Simulation summary

NiWO4 in P2/c, +1.5% biaxial strain in the (100) plane by PBEsol (remark: not the ground state) => largest spin moment on one atom 1.534 μB, energy relative to the unstrained cell 4.127 meV/atom, mean in-plane stress, positive in tension 4.238 GPa; vs observed: unstrained NiWO4 (P2/c): ordered moment 2.25 μB (single crystal, for Ni, single-crystal neutron diffraction)
IrCoCu2S4 in Pm by PBEsol => formation energy -0.3 eV per atom
Al4AsS3 in I4/mmm by r2SCAN+rVV10 => formation energy -0.6 eV per atom
Pb2SiGe2C in P3m1 by PET-MAD-S 1.6 (machine-learned potential) => formation energy 0.6 eV per atom
ScZnAlO4 in R3m by r2SCAN => volume 11 Å³ per atom
LaK2RbCl6 in R3, +4.5% strain applied along the [0001] axis by r2SCAN => static dielectric constant 5
CdCs2SeS in Ima2 by r2SCAN+D3(BJ)-ATM => electron effective mass 0.29 electron masses
TiZr2NbN4 in Pmm2 by PET-OMat-S (machine-learned potential) (remark: without LO-TO splitting) => highest zone-center phonon 563 cm⁻¹